Calculated properties

We ran r2SCAN+rVV10 on antifluorite rubidium sulphide (Fm-3m, no. 225) and found that its K_0 is 19 GPa.
We ran DFT (PBE) on NaScIn2F6 (Fm-3m) and found that its K_0 is 36 GPa.
When B2 NiZn is calculated with DFT (r2SCAN), the K_0 is 171 GPa.
Experiment gives Ti2AlN (P63/mmc) a bulk modulus of 169 GPa (powder, synchrotron X-ray diffraction in a diamond anvil cell to about 50 GPa). When Ti2AlN (P6_3/mmc, no. 194) is calculated with DFT (r2SCAN), the K_0 is 168 GPa.
We ran DFT (r2SCAN) on palmierite-type barium orthovanadate and found that its K_0 is 79 GPa.
We ran DFT (r2SCAN) on HfOs2 (P63/mmc) and found that its K_0 is 290 GPa.
When ilmenite-type magnesium metastannate is calculated with DFT (r2SCAN), the K_0 is 160 GPa.
When iridium sesquisulfide (Pbcn, no. 60) is calculated with DFT (r2SCAN), the K_0 is 191 GPa.